First-principles data

When Co substituting for Ir in LaIrO4 [P21/c] (1 in 4) is calculated with DFT-r2SCAN, the a-axis length is 7.407 Å, the unit-cell edge length b is 5.596 Å, the cell length c is 7.731 Å, the average distance from the impurity site to the 6 nearest atoms is 2.004 Å and the ΔV_atom/V_atom is -1.979 %. We ran DFT-r2SCAN on CuPS [Pnma, No. 62] and found that its a-axis length is 11.08 Å, its unit-cell edge length b is 3.549 Å, its cell length c is 5.281 Å, its density is 4.050 g cm⁻³, its nearest-neighbor distance averaged over all atoms is 2.144 Å and its shortest interatomic contact is 2.116 Å. We ran DFT-r2SCAN on Ti3Sb [Pm-3m, No. 221] and found that its a-axis length is 4.145 Å, its density is 6.188 g cm⁻³, its nearest-neighbor distance averaged over all atoms is 2.931 Å and its shortest interatomic contact is 2.931 Å. We ran DFT-r2SCAN on substitutional La on the Y site (next to 2 Pt, 1 S and 3 Se) in PtY4Se2S [P2/m, No. 10] (1 out of 16) and found that its a-axis length is 7.118 Å, its unit-cell edge length b is 3.997 Å, its cell length c is 7.165 Å, its average distance from the impurity site to the 6 nearest atoms is 2.948 Å and its ΔV_atom/V_atom is 1.093 %. We ran DFT-r2SCAN on Nb2B3 [Cmcm, No. 63] and found that its a-axis length is 3.309 Å, its unit-cell edge length b is 19.49 Å and its cell length c is 3.128 Å. We ran DFT-r2SCAN on AlAg5 [Pmmn, No. 59] and found that its a-axis length is 4.129 Å, its unit-cell edge length b is 8.619 Å and its cell length c is 5.693 Å. When substitutional vanadium on the Mo site in MoHfN2 [P-6m2, No. 187] (dopant: V, 25%) is calculated with DFT-r2SCAN, the a-axis length is 3.127 Å, the cell length c is 10.25 Å, the average distance from the impurity site to the 6 nearest atoms is 2.160 Å and the ΔV_atom/V_atom is -1.696 %. We ran r²SCAN+rVV10 on substitutional Mn on the Cu site in orthorhombic CuGeO3 (1 out of 6) (remark: not the ground state) and found that its a-axis length is 8.212 Å, its unit-cell edge length b is 2.956 Å, its cell length c is 4.809 Å, its average distance from the impurity site to the 4 nearest atoms is 1.894 Å and its ΔV_atom/V_atom is 0.185 %. We ran DFT-r2SCAN on substitutional Cu on the Pd site (site 3 of 7) in Pd13Fe3 [Amm2, No. 38] (1 out of 26) and found that its a-axis length is 7.700 Å, its unit-cell edge length b is 7.611 Å, its cell length c is 7.897 Å, its average distance from the impurity site to the 12 nearest atoms is 2.725 Å and its ΔV_atom/V_atom is -0.670 %. When Sb substituting for Se in KBiSeTe [R3m] (1 in 7) is calculated with DFT-r2SCAN, the a-axis length is 4.433 Å, the cell length c is 24.15 Å, the average distance from the impurity site to the 6 nearest atoms is 3.260 Å and the ΔV_atom/V_atom is 1.375 %. We ran DFT-r2SCAN on NbCo4Cu [F-43m] and found that its a-axis length is 6.632 Å. When substitutional Sb on the As site in ZrSrAs2O8 [C2/m, No. 12] (1 out of 6) is calculated with DFT-HSE06, the a-axis length is 8.599 Å, the unit-cell edge length b is 5.660 Å, the cell length c is 7.624 Å, the average distance from the impurity site to the 4 nearest atoms is 1.864 Å and the ΔV_atom/V_atom is 1.369 %. We ran DFT-r2SCAN on Bi2Si2O7 [C2/m] and found that its a-axis length is 7.094 Å, its unit-cell edge length b is 9.268 Å and its cell length c is 4.714 Å. We ran r²SCAN+D3(BJ) on substitutional Pd on the Ta site (site 2 of 2) in 4H(b)-TaSe2 (1 out of 12) and found that its a-axis length is 3.472 Å, its cell length c is 25.18 Å, its average distance from the impurity site to the 6 nearest atoms is 2.661 Å and its ΔV_atom/V_atom is 0.402 %. When Hf substituting for Bi in tetragonal zircon BiVO4 [I41/amd] (1 in 6) is calculated with DFT-r2SCAN, the a-axis length is 7.200 Å, the cell length c is 6.404 Å, the average distance from the impurity site to the 8 nearest atoms is 2.253 Å and the ΔV_atom/V_atom is -3.362 %. When Pb2RuSrO6 [P21/c, No. 14] is calculated with DFT-PBEsol, the a-axis length is 5.609 Å, the unit-cell edge length b is 6.188 Å, the cell length c is 9.937 Å, the density is 8.078 g cm⁻³, the nearest-neighbor distance averaged over all atoms is 2.067 Å and the β (conventional cell) is 123.6 deg. We ran DFT-r2SCAN on substitutional In on the Ni site in NiB [Cmcm, No. 63] (1 out of 12) and found that its a-axis length is 3.035 Å, its unit-cell edge length b is 7.423 Å, its cell length c is 2.989 Å, its average distance from the impurity site to the 7 nearest atoms is 2.362 Å and its ΔV_atom/V_atom is 6.607 %. We ran DFT-PBEsol on a (001) film of TaV5W6 (about 13 Å thick ({110} on the underlying cubic axes)) and found that its a-axis length is 4.356 Å, its unit-cell edge length b is 6.161 Å, its nearest-neighbor distance averaged over all atoms is 2.615 Å and its height difference Δz between the highest and lowest atoms is 10.87 Å. We ran DFT-r2SCAN on substitutional Zn on the In site in thortveitite-type In2Si2O7 (1 out of 6) and found that its a-axis length is 6.599 Å, its unit-cell edge length b is 8.595 Å, its cell length c is 4.720 Å, its average distance from the impurity site to the 6 nearest atoms is 2.122 Å and its ΔV_atom/V_atom is -1.127 %. When substitutional Y on the Yb site (9-fold site) in Ag3Yb5 [Fmmm, No. 69] (1 out of 20) is calculated with DFT-PBEsol, the a-axis length is 10.85 Å, the unit-cell edge length b is 10.87 Å, the cell length c is 14.15 Å, the average distance from the impurity site to the 9 nearest atoms is 3.296 Å and the ΔV_atom/V_atom is -0.157 %. When substitutional Al on the Si site (9-fold site) in Pd6LaSi4 [P-6m2, No. 187] (1 out of 12) is calculated with DFT-r2SCAN, the a-axis length is 7.093 Å, the cell length c is 3.992 Å, the average distance from the impurity site to the 9 nearest atoms is 2.578 Å and the ΔV_atom/V_atom is 0.339 %. When lanarkite (Pb2SO5) is calculated with DFT-r2SCAN, the a-axis length is 13.81 Å, the unit-cell edge length b is 5.703 Å, the cell length c is 7.077 Å, the density is 6.950 g cm⁻³, the nearest-neighbor distance averaged over all atoms is 1.791 Å and the β (conventional cell) is 115.5 deg. When it is measured, a = 13.769, b = 5.698, c = 7.079 Å (X-ray diffraction, on the paper's own axes) and the density is 6.99 g/cm³ (lanarkite, single crystal, X-ray density, X-ray diffraction). When substitutional Y on the Pb site (6-fold site) in red lead (Pb3O4) (1 out of 12) is calculated with DFT-r2SCAN, the a-axis length is 8.900 Å, the cell length c is 6.668 Å, the average distance from the impurity site to the 6 nearest atoms is 2.264 Å and the ΔV_atom/V_atom is 0.481 %. When Rb2Cu2STe [Amm2] is calculated with DFT-r2SCAN, the a-axis length is 5.083 Å, the unit-cell edge length b is 5.319 Å and the cell length c is 15.28 Å.